Simulation summary

FeAs in P4/nmm / DFT (r2SCAN) / volume 21 Å3/atom [observed: FeAs (Pnma): volume = 13.81 Å³/atom (diffraction)]
Cu4Sn4Ti3 in I-42m, No. 121 / r2SCANh / calculated energy gap 0.4 eV
Hf2N2O in C2/c, No. 15 / DFT (r2SCAN) / bulk modulus B 227 GPa
nickel molybdate in P-1, No. 2 / r2SCAN+U+rVV10 / ρ 4.93 g/cm^3 / ΔE vs. competing phases 25 meV/atom
(100)-oriented Ga2In3LiRh4 surface in Cmmm, No. 65 / DFT (r2SCAN) / E_surf 0.5 J m⁻²
K2TaNbO6 in P4/mmm / hybrid DFT (HSE06) / net magnetic moment μ 0.0 Bohr magnetons per atom
(01-12)-oriented Ir8NaO48Sr15Ta8 surface in R3, No. 146 / DFT (r2SCAN) / E_surf 1.4 J m⁻²
Cu3Nb2O12Ti2 in Pn-3, No. 201 / r2SCAN+U / calculated direct band gap 1.98 eV
NaRhP2O7 in P21/c / r2SCAN+rVV10 / shear modulus 52 GPa / modulus of elasticity 132 GPa
GeMnO6Sr2 in Fm-3m, No. 225 / r2SCAN+rVV10 / shear modulus 134 GPa / modulus of elasticity 329 GPa
(101)-oriented AgAl4Ga7Ti4 surface in P-42m, No. 111 / DFT (r2SCAN) / E_surf 1.4 J m⁻²
As5Ba2In5 in Pnma, No. 62 / r2SCAN+rVV10 / ρ 5.98 g/cm^3 / ΔE vs. competing phases -5 meV/atom / energy of cohesion 3.49 eV atom⁻¹
CrNa6O8 in P31m, No. 157 / DFT (r2SCAN) / volume 13 Å3/atom
H9Pd3Y2 in P6/mmm, No. 191 / DFT (r2SCAN) / shear modulus 16 GPa / modulus of elasticity 45 GPa
BiGaO3 in R-3, No. 148 / vdW-DF3-opt2 / net magnetic moment μ 0.0 Bohr magnetons per atom
BeCu2S2Se2Si in C2, No. 5 / hybrid DFT (HSE06) / volume 18 Å3/atom
Ba2PtH4 in Pnma / r2SCAN+rVV10 / ρ 6.71 g/cm^3 / ΔE vs. competing phases 11 meV/atom / energy of cohesion 3.54 eV atom⁻¹
BaMg8N8Sr3 in P2/m, No. 10 / G₀W₀@r2SCAN / calculated electronic energy gap Eg in the G0W0 approximation 2.85 eV
GaLiN4Si2 in I-4, No. 82 / hybrid DFT (HSE06) / net magnetic moment μ 0.0 Bohr magnetons per atom
Zr6In4C3H2 in P-3m1, No. 164 / DFT (r2SCAN) / shear modulus 62 GPa / modulus of elasticity 157 GPa
rock-salt barium telluride in Fm-3m, No. 225 / r2SCAN+rVV10 / calculated energy gap 1.9 eV
Ge7Ru13Ti8 in R3m, No. 160 / DFT (r2SCAN) / shear modulus 115 GPa / modulus of elasticity 297 GPa
CoI2SbSc2 in R3m, No. 160, no spin / r2SCAN+rVV10 / ρ 5.39 g/cm^3 / energy of cohesion 4.21 eV atom⁻¹
GaIn3N4 in Pmn21, No. 31 / DFT (r2SCAN) / E_f -0.2 eV atom⁻¹
As2CsIr2 in I4/mmm, No. 139 / DFT (r2SCAN) / net magnetic moment μ 0.0 Bohr magnetons per atom
Ir2MnW in Pmma, No. 51 / DFT (r2SCAN) / volume 14 Å3/atom
full-Heusler AlCo2Fe / DFT (r2SCAN) / shear modulus 120 GPa / modulus of elasticity 302 GPa
K2Zn13Se14 in P-4m2 / r2SCAN+rVV10 / calculated energy gap 1.6 eV
(111)-oriented O7Pm2Zr2 surface in Fd-3m, No. 227 / DFT (r2SCAN) (remark: may be polar) / E_surf 1.6 J m⁻²
BaSiZn in P4/nmm, No. 129 / DFT (r2SCAN) / net magnetic moment μ 0.0 Bohr magnetons per atom
PdTaW2 in P4/nmm, No. 129 / DFT (r2SCAN) / bulk modulus B 264 GPa
Li2Ca5(CO3)6·2H2O in Pc, No. 7 / HSE06+D3 / E_f -2.1 eV atom⁻¹